Computed values

CaCd2ZnTe4 in R3m / r2SCAN / directionally averaged hole effective mass (harmonic mean): 0.435 m0
VPd in P4/nmm / SCAN (remark: doubtful) / average band velocity magnitude at EF: 2.395 10⁵ m/s
InPd2Cu in Fm-3m / LDA / density of states within about 0.2 eV of the Fermi energy: 0.400 states/eV per atom / average band velocity magnitude at EF: 8.060 10⁵ m/s
Sr2Sc3InO8 in Cm / HSE06 / calculated band gap: 4.75 eV
cubic CsCdCl3 in Pm-3m / WC / calculated band gap: 1.65 eV [experiment: CsCdCl3 (P63/mmc): optical gap 4.75 eV (optical absorption)]
La3SnO in Pm-3m / SevenNet-l3i5 (machine-learned potential) / atomic volume: 26.0 A^3/atom
MnSn2 in I4/mcm / r²SCAN+SOC / density of states within about 0.4 eV of the Fermi energy: 0.606 states/eV per atom / maximum spin magnetic moment on a single atom: 3.709 μB / maximum magnitude of the site-projected orbital moment: 0.019 μB [experiment: ordered moment 2.33 μB (tetragonal, for Mn, 4.2 K)]
CeCuOTe in P4/nmm / PBEsol (remark: without LO-TO splitting) / highest Γ-point phonon frequency: 401 cm^-1
BaScSiF in P4/nmm / MN15 / atomic volume: 24.4 A^3/atom
Hg5S3Te2 in R3m / PET-OMAD-S (machine-learned potential) / lowest q = 0 optical phonon frequency ν_opt (minus sign if imaginary): 14.80 cm^-1
IrNiSi2 in Pmc21 / HSE06 / atomic volume: 13.0 A^3/atom
SrCaLi2P2 in P-3m1 / PBEsol / atomic volume: 20.0 A^3/atom
Ba2AuO2Cl in R-3m, +1% (11-20) biaxial strain / PBEsol / calculated band gap: 2.23 eV
BaSr3Pd in Pm-3m / LDA / formation energy per atom: -0.26 eV per atom
hexagonal ZnS, under uniaxial strain of -4.5% in the [1-100] direction / HSE06 / calculated lowest direct bandgap: 3.316 eV [experiment: unstrained ZnS (2H, P63mc): band gap 3.91 eV (2 K, gap at Gamma)]
Mg3Y2Lu in P4/mmm / MACE-MPA-0 (machine-learned potential) (remark: without LO-TO splitting) / highest Γ-point phonon frequency: 205 cm^-1